Calculated properties

Compound	Space group	Case	Method	Remark	Result	measured
MgTaCo2	Fm-3m	-	PET-OMat-S (machine-learned potential)	-	bulk modulus 165 GPa	-
C12H16CdN2S8	C2/m	-1.6% equibiaxial strain in (010)	r²SCAN+rVV10	-	theoretical band gap 1.56 eV	-
BaHgCu2P2	P-3m1	-	SevenNet-0 (machine-learned potential)	doubtful: it relaxed to a cell whose proportions differ from the given one's by over 8%	elastic constant C11 105.6 GPa; elastic constant C12 63.64 GPa; elastic constant C13 42.71 GPa; elastic constant C33 60.20 GPa; elastic constant C44 -75.74 GPa	-
K4HgP2	R-3m	+0.5% biaxial strain in the (11-20) plane	r2SCAN meta-GGA	-	energy relative to the unstrained cell 0.198 meV/atom; mean in-plane stress, positive in tension 0.203 GPa	-
C2H6Hg2O6S2	C2/c	-	MACE-MPA-0+D3(BJ) (machine-learned potential)	-	volume 13.1 Å³ per atom	-
ZrTiV3Pt	R3m	-	PET-OMat-S (machine-learned potential)	without LO-TO splitting	highest zone-center phonon 340 cm⁻¹	-
ReMo3S2Se4Te2	P3m1	-	rev-vdW-DF2	-	volume 20.6 Å³ per atom	-
Ba2CuO2F2	I4/mmm	at 2 gigapascals	r2SCAN meta-GGA	-	density of states within about 0.2 eV of the Fermi level 0.104 states/eV per atom	-
hexagonal CrSi2	-	-0.75% equibiaxial strain in (0001)	r2SCAN meta-GGA	-	volume 11.5 Å³ per atom	unstrained CrSi2 (P6422): volume 12.02 Å³/atom (diffraction)
InF3	R-3c	-3% equibiaxial strain in (0001)	PBE0@PBE	-	theoretical smallest direct gap 7.190 eV	unstrained InF3 (R-3c): band gap 8.2 eV
BeCd3S4	P-43m	-	PET-MAD-S 1.6 (machine-learned potential)	-	bulk modulus 69 GPa	-
Ca4SbBr5	C2/m	-	r2SCAN meta-GGA	-	electron effective mass 0.48 electron masses	-
Al3Se2S	P3m1	-	PET-OMat-S+D3(BJ) (machine-learned potential)	-	bulk modulus 31 GPa	-
HfSn2TiS8	C2/m	+1.2% equibiaxial strain in (001)	r2SCAN meta-GGA	-	theoretical band gap 0.43 eV	-
LaAlRu2O6	R3	-	HSE03	-	theoretical smallest direct gap 1.421 eV	-
O'3-NaNiO2	C2/m	+1.5% biaxial strain in the (001) plane	HSE03	-	largest spin moment on one atom 0.906 μB	unstrained NaNiO2 (monoclinic Jahn-Teller distorted layered structure, C2/m): ordered moment 1 μB (powder, for Ni, neutron diffraction)